According to r²SCAN, ScTi3 (P63/mmc, #194) (remark: the magnetic order is undecided) has a maximum local magnetic moment of 0.31 μ_B, a magnetic polarization J of 0.00 T, a spin polarization ratio at the Fermi energy (absolute value) of 2 % and an E(lowest non-FM order) − E(FM) of -0.3 meV per magnetic atom.
At the r²SCAN+rVV10 level, Ga2SeS (P63mc) shows a calculated energy band gap of 1.64 eV.
According to r²SCAN, LaAlN2 (Pbca, #61) (no spin) has an enthalpy of formation of -1.42 eV atom⁻¹.
Measurements on KNO3 (Pnma) find a volume of 15.96 Å³/atom (298 K, diffraction). According to r²SCAN, α-nitrate of potash (Pnma, #62) has an atomic volume of 15.5 Å³ per atom.
At the r²SCAN level, the (100) surface of Bi2Ge2O7 (Fd-3m) shows a surface energy of 0.61 J/m2.
At the HSEsol level, ordered BeTe0.5Se0.5 (P-4m2, #115) shows an enthalpy of formation of -0.69 eV atom⁻¹.
According to r²SCAN+rVV10, CsBaSr2 (Fm-3m, #225) has an atomic volume of 67.3 Å³ per atom.
According to r²SCAN, Ag3Mg2O3 (R-3m, #166) has a middle principal plasma frequency normalised by the highest of 1, a planar-surface α_s of 60 %, a daylight transmittance at a film thickness of 10 nm of 41 %, a −ε_1/ε_2 at 633 nm of 0.00, a reflectance (633 nm) of 44 % and a reflectance contrast between polarisations at 633 nm of 11 points.